Task: estimate the DFT (r2SCAN) result for Pt2Mo-type MoNi2 in Immm.
Answer: volume per atom 12.0 A^3/atom

Task: estimate the DFT (r2SCAN) result for MnNi9Ge2 in P4/mmm.
Answer: volume per atom 11.1 A^3/atom

Task: estimate the DFT (r2SCAN) result for CdTaO3F in P21/m.
Answer: volume per atom 13.8 A^3/atom

Q: What does DFT (r2SCAN) give for Mg4Pd2Cu in R-3m?
A: The volume per atom is 17.5 A^3/atom.

Q: What does DFT (r2SCAN) give for Ba2SrAg6 in P6/mmm?
A: The volume per atom is 28.8 A^3/atom.

Q: What does DFT (r2SCAN) give for Al2GeSe4 in Cccm?
A: The volume per atom is 24.2 A^3/atom.

Task: estimate the DFT (r2SCAN) result for FeIr2 in Cmcm.
Answer: volume per atom 13.6 A^3/atom

Task: estimate the r2SCAN+rVV10 result for C10H10Cl2N2 in C2/c.
Answer: volume per atom 10.1 A^3/atom
When it is measured, the volume is 10.44 Å³/atom (173 K, diffraction).